Simulation summary

## MgSc2Cd in Fm-3m
HSE results
average DOS within approximately ±0.2 eV of the Fermi level: 0.703 states/eV per atom
average band velocity magnitude at EF: 3.371 10⁵ m/s

## ditin trisulfide in C2/m
TM results
remark: doubtful: it includes the strain energy of another functional's geometry
formation energy from the elements: -0.50 eV per atom
lab value: Sn2S3 (Pnma): formation enthalpy = -254 kJ/mol (at 298 K, by Knudsen effusion)

## SrZrPd2 in P4/mmm, under biaxial strain of -1.5% in the (001) plane
MN12-SX results
theoretical VBM–CBM gap: 0.00 eV

## AlB2-type CrB2 in P6/mmm
r²SCAN results
average DOS within approximately ±0.2 eV of the Fermi level: 0.400 states/eV per atom
average band velocity magnitude at EF: 3.228 10⁵ m/s
spin polarization P close to the Fermi level: 68.25 %
largest on-site spin moment: 2.082 Bohr magnetons
lab value: ordered moment = 0.5 μB (hexagonal C32 (AlB2-type), single crystal, for Cr, neutron scattering)

## InTiF5 in Imm2
SevenNet-0 (machine-learned potential) results
volume per atom: 19.9 Å^3/atom

## Ti2PtAu in P4/mmm
GGA-PBEsol results
theoretical VBM–CBM gap: 0.00 eV

## Sr2Bi2O7 in Imma, under biaxial strain of -0.5% in the (010) plane
HSE results
lattice parameter a: 7.735 angstrom
unit cell dimension b: 10.83 angstrom
unit cell dimension c: 7.832 angstrom
crystallographic density Dx: 7.141 g cm⁻³
mean nearest-neighbor separation: 2.137 angstrom
minimum distance from Sr to its nearest neighbors: 2.389 angstrom

## La3Zn3Si2Ge in R32
r²SCAN+SOC results
formation energy from the elements: -0.74 eV per atom

## BaSrSn2S6 in Amm2
GGA-PBEsol results
remark: without LO-TO splitting
highest phonon wavenumber at q = 0 (without LO–TO splitting): 327 cm^-1

## BaInGeH in P3m1
GGA-PBEsol results
hole effective mass (harmonic mean over directions): 1.037 m0
G_VRH: 33.00 GPa
E_VRH: 79.18 GPa
c11: 112.1 GPa
c12: 28.92 GPa

## Sr2HFCl2 in P-4m2
TPSS results
electron effective mass: 0.52 m0

## BeCdZn2Te4 in R3m
r²SCAN results
static dielectric constant ε0: 10.2

## NaCuHgSiSSe3 in P1
SevenNet-0 (machine-learned potential) results
wavenumber of the lowest-lying optical phonon at the Brillouin zone centre (negative if imaginary): 29.63 cm^-1

## SrLa2SnO6 in R3, lattice fixed to that of CaLa2SnO6
GGA-PBEsol results
static dielectric constant ε0: 17.6

## InAl2GaAs2Sb2 in Pm
HSE results
volume per atom: 27.3 Å^3/atom

## Cu2AlGa3O8 in R-3m
GGA-PBEsol results
average DOS within approximately ±0.4 eV of the Fermi level: 0.481 states/eV per atom
spin polarization P close to the Fermi level: -69.03 %
largest on-site spin moment: 0.618 Bohr magnetons

## AgCd2InS4 in I-42m, under biaxial strain of -1.5% in the (001) plane
r²SCAN results
wavenumber of the lowest-lying optical phonon at the Brillouin zone centre (negative if imaginary): 40.68 cm^-1

## L21 TiCo2Si
HSE results
volume per atom: 11.8 Å^3/atom

## D03-ordered triiron aluminide, under biaxial strain of +1.2% in the (111) plane
HSE results
volume per atom: 12.7 Å^3/atom

## ZnNiP in P4/nmm
r²SCAN results
crystallographic density Dx: 6.595 g cm⁻³
mean nearest-neighbor separation: 2.328 angstrom
lattice parameter a: 3.808 angstrom
unit cell dimension c: 5.383 angstrom
mean Zn-site bond distance (CN = 9): 2.610 angstrom

## Hf2Sn2Te3S5 in P1
HSE06+D3(BJ) results
remark: doubtful: it includes the strain energy of another functional's geometry
mixing energy relative to HfSnS4 and HfSnTe4 in the C2/m structure: 10.9 meV atom⁻¹

## BaLa2Se4 in Fd-3m
r²SCAN results
theoretical Eg^dir: 2.829 eV

## Ca2Sn2GeP in P4mm
optB88-vdW results
volume per atom: 27.7 Å^3/atom

## Mg3Sn3S2Se4 in P-3m1
PET-OMAD-S (machine-learned potential) results
volume per atom: 22.1 Å^3/atom